Computed values

Formula & Symmetry & Case & Method & Remark & Longitudinal sound velocity v$_l$ (polycrystalline) [km/s] & Polycrystalline shear wave velocity [km/s] & θ$_D$ from the mean sound velocity [K] & measured \\
\hline
ordered MnSi$_{0.5}$Ge$_{0.5}$ & P2$_1$ & - & DFT (PBEsol) & - & 7.228 & 4.263 & 617.5 & - \\
Ag3AsSe4 & P-43m & - & DFT (PBEsol) & - & 3.505 & 1.338 & 153.9 & - \\
MnRu2Li & Fm-3m & - & MACE-MPA-0 (machine-learned potential) & not the ground state & 5.300 & 2.759 & 397.2 & - \\
Cu$_9$NTe$_3$ & Pm-3m & - & PET-MAD-S 1.6 (machine-learned potential) & - & 3.664 & 1.238 & 167.2 & - \\
AgNb$_3$ & Pm-3n & - & PET-OMat-S (machine-learned potential) & - & 4.678 & 1.871 & 240.1 & - \\
ZnCu$_6$O$_8$ & Fm-3m & - & SevenNet-l3i5 (machine-learned potential) & - & 5.991 & 2.421 & 350.4 & - \\
Mo$_3$Cr & Fm-3m & external pressure of 5 GPa & SevenNet-0 (machine-learned potential) & - & 5.470 & 1.400 & 193.9 & - \\
Cd$_3$V & Pm-3m & - & MACE-MPA-0 (machine-learned potential) & - & 3.401 & 1.722 & 212.5 & - \\
RhMn$_5$ & Cmmm & - & DFT (PBEsol) & - & 6.168 & 3.719 & 543.8 & - \\
ZnEu & Pnma & - & DFT (r2SCAN) & doubtful: it relaxed to a cell whose proportions differ from the given one's by over 8% & 2.740 & 1.382 & 152.5 & - \\
Al$_4$NPAs$_2$ & P-4m2 & - & DFT (PBEsol) & - & 6.738 & 3.709 & 466.7 & - \\
A15 AlNb$_3$ & - & - & PET-OMat-S (machine-learned potential) & - & 5.066 & 2.052 & 265.4 & longitudinal speed of sound 5.76 km/s (polycrystal, 300 K), Debye temperature 283 K (calorimetric, low-temperature specific heat) \\